First-principles data

indium monosulfide (Pnnm), under uniaxial strain of -3% in the [100] direction; DD-RSH-CAM; calculated lowest direct band-gap energy E_dir: 2.640 eV; vs measured: unstrained InS (orthorhombic, Pnnm): smallest direct gap = 2.58 eV (single crystal, 10 K, optical absorption)